Formula	Symmetry	System	Method	Remark	Result	observed
TaPd$_{6}$Zn	P4/mmm, No. 123	at 3 GPa	DFT (PBEsol)	-	mean atomic volume 14 Å³ per atom	-
Cu$_{5}$Zn$_{4}$In	P4/mmm, No. 123	-0.8% uniaxial strain along [110]	DFT (r2SCAN)	-	D(E) averaged from about 0.2 eV below to about 0.2 eV above E$_{F}$ 0.218 states/eV per atom; strain energy 0.307 meV atom⁻¹; stress along the uniaxial loading direction (positive for tension) -1.222 GPa	-
HfZrO$_{2}$Se$_{2}$	Pmm2, No. 25	-	MACE-MPA-0 (machine-learned potential)	without LO-TO splitting	highest optical phonon frequency at Γ 404 cm-1	-
Cs2KMoBr6	Fm-3m	-	DFT (r2SCAN)	-	bulk modulus K 17 GPa	-
In3Ga2BAs6	P3m1	-	DFT (r2SCAN)	-	heat of formation -0.2 eV atom⁻¹	-
Cr3Ge	Fm-3m	-	WC	doubtful	heat of formation 0.0 eV atom⁻¹	-
Na$_{2}$BaSiSe$_{4}$	I-42m, No. 121	-	rVV10	-	heat of formation -1.2 eV atom⁻¹	-
W$_{3}$Se$_{2}$Te$_{4}$	P-6m2, No. 187	-	hybrid DFT (HSE06)	doubtful: it includes the strain energy of another functional's geometry	heat of formation -0.3 eV atom⁻¹	-
FeCo$_{3}$Ni$_{3}$	R3m, No. 160	-	MACE-MPA-0 (machine-learned potential)	-	mean atomic volume 11 Å³ per atom	-
ZnGaAsS	R3m, No. 160	+0.8% biaxial strain in the (0001) plane	hybrid DFT (HSE06)	-	calculated minimum direct energy gap 1.811 eV; strain energy 1.376 meV atom⁻¹; ⟨σ$_{∥}$⟩ (tension positive) 1.259 GPa	-
HfWTi$_{3}$C$_{5}$	R3m, No. 160	at 6 GPa	DFT (r2SCAN)	-	mean atomic volume 10 Å³ per atom	-
4H-GaSe	-	+2.4% uniaxial strain along [1-100]	rev-vdW-DF2	-	mean atomic volume 25 Å³ per atom	unstrained GaSe (P63mc): volume = 24.41 Å³/atom (diffraction)
ZnMg$_{5}$Se$_{4}$Te$_{2}$	P3m1, No. 156	-	LC-ωPBE	-	mean atomic volume 27 Å³ per atom	-
ZnO	-	+2.4% biaxial strain in the (10-10) plane, other dimensions held	PBEsol+D3(BJ)	-	calculated energy band gap 0.6 eV	unstrained ZnO (P63mc): band gap = 3.2 eV (300 K)
FrK2Ag3Sb2	R-3m	on the lattice of FrRb2Ag3Sb2	DD-PBE0	-	calculated minimum direct energy gap 1.734 eV	-
SrIn	R-3m, No. 166	started as R-3m	HSE12s	-	θ$_{D}$ from the mean sound velocity 179.3 K	-
PdFeOTe	Pmmn, No. 59	spins up-down-up-down	optB86b-vdW	-	D(E) averaged from about 0.4 eV below to about 0.4 eV above E$_{F}$ 0.961 states/eV per atom; maximum spin magnetic moment on a single atom 2.745 μB; energy relative to the FM-initialized state 126.2 meV per Fe atom	-
Y$_{6}$As$_{2}$Sb$_{3}$Bi	C2/m, No. 12	-1.5% biaxial strain in the (001) plane, other dimensions held	DFT (PBEsol)	-	D(E) averaged from about 0.4 eV below to about 0.4 eV above E$_{F}$ 0.169 states/eV per atom; strain energy 6.528 meV atom⁻¹; ⟨σ$_{∥}$⟩ (tension positive) -2.586 GPa	-
Ag$_{3}$In$_{2}$	P-3m1, No. 164	-	MS0	-	mean atomic volume 21 Å³ per atom	-
rock-salt InAs	Fm-3m	at 2 GPa	SevenNet-0 (machine-learned potential)	-	mean atomic volume 23 Å³ per atom	InAs (F-43m) at ambient pressure: volume = 27.79 Å³/atom (diffraction)
As$_{4}$SO$_{7}$	P-1, No. 2	at 6 GPa	HSE06+D3(BJ)	-	calculated energy band gap 3.4 eV	-
Sr$_{2}$TaZrO$_{6}$	R-3, No. 148	on the lattice of Ca2TaZrO6	DFT (PBEsol)	-	D(E) averaged from about 0.2 eV below to about 0.2 eV above E$_{F}$ 0.197 states/eV per atom	-
TaNi$_{7}$	P-6m2, No. 187	-	DFT (r2SCAN)	without LO-TO splitting	highest optical phonon frequency at Γ 292 cm-1	-
SnO	Pca2$_{1}$, No. 29	-	SCAN+rVV10	-	reciprocal of the direction-averaged inverse hole effective mass 0.844 m_0; median of the optical transition energies 4.470 eV	-